Simulation summary

r2SCAN gives monoclinic BaRuO4 [Cc] a density of 5.07 g/cm³, an energy above competing phases of 45 meV/atom and a cohesive energy of 5.05 eV/atom. r2SCAN+rVV10 gives tetragonal RbOsO2F2 [P4/mmm] a formation energy of -2.00 eV/atom. PBE predicts that cubic Li2PdGe [F-43m] has a magnetic moment of 0.00 μB/atom. r2SCAN+rVV10 gives hexagonal RhSeCl [P63mc] a computed band gap of a free layer of 1.97 eV. r2SCAN+rVV10 gives orthorhombic NbW3S8 [Pmm2] a density of 6.78 g/cm³, an energy above competing phases of 12 meV/atom, a cohesive energy of 5.70 eV/atom and a states at Fermi level of 0.21 per eV per atom. r2SCAN predicts that CaMgCo2H6 [P4/mmm] has a volume of 8.0 Å³/atom. r2SCAN+U gives orthorhombic AgHgVO4 [Imma] a magnetic moment of 0.00 μB/atom. optB86b-vdW gives CsAgCl2 [Cmcm] a formation energy of -1.40 eV/atom. PBE predicts that CrHS2 [R3m] has a density of 2.99 g/cm³ and a cohesive energy of 3.61 eV/atom. r2SCAN+rVV10 gives hexagonal Cd3BeS4 [P63mc] a density of 4.51 g/cm³, an energy above competing phases of 31 meV/atom and a cohesive energy of 3.39 eV/atom. HSE06 gives tetragonal Rb2NiPdF6 [I4/mmm] a formation energy of -2.32 eV/atom. PBE gives cubic SnSiO3 [Pm-3m] a shear modulus of 116.7 GPa and a Young's modulus of 294 GPa. PBE gives trigonal Li2NbF6 [P-31m] a volume of 11.4 Å³/atom. In experiments on Li2NbF6 (P-31m), the volume is 10.95 Å³/atom (diffraction). r2SCAN predicts that tetragonal Nb4O5 [P42/nmc] has a volume of 11.9 Å³/atom. Experimentally, it has a volume of 11.83 Å³/atom (diffraction). HSE06 predicts that rhombohedral SrNiF6 [R-3m] has a computed band gap of 3.92 eV. the learned potential PET-MAD, at its own relaxed structure and not DFT's predicts that CsCu2Se2 [C2/m] has a volume, as a learned potential alone relaxes it of 24.34 Å³ per atom, a formation energy, as a learned potential alone relaxes it of -0.636 eV per atom and an energy above rivals, as a learned potential alone relaxes it of 19 meV per atom. r2SCAN gives cubic Hf2CoOs [Fm-3m] a largest atomic moment of 1.48 μB, a magnetisation of 0.18 T, a size of the spin polarisation at Fermi level of 62 % and a lead of parallel spins over the best other order of 45 meV per magnetic atom. r2SCAN+U predicts that monoclinic BiMnO3 [Cc] has a volume of 12.4 Å³/atom. r2SCAN gives rhombohedral KTlGa2O4 [R-3] a volume of 15.5 Å³/atom. r2SCAN+U gives orthorhombic Sr2MnAlO5 [Pnma] a volume of 13.1 Å³/atom. r2SCAN predicts that orthorhombic EuNi5As3 [Cmcm] (remark: the magnetic order is undecided) has a magnetic moment of 0.00 μB/atom. Measurements on it find a saturation moment per atom of 0.82 μB (orthorhombic LaCo5P3-type, in a saturating field, isothermal magnetisation). HSE06 predicts that monoclinic Sr2InTaO6 [P21/c] has a volume of 13.4 Å³/atom. As measured, it has a volume of 13.35 Å³/atom (diffraction). r2SCAN gives Cs2HgPdF6 [P4/mmm] a largest atomic moment of 1.26 μB and a lead of parallel spins over the best other order of -236 meV per magnetic atom. PBE gives HfTa2V6 [P-3m1] a magnetic moment of 0.00 μB/atom.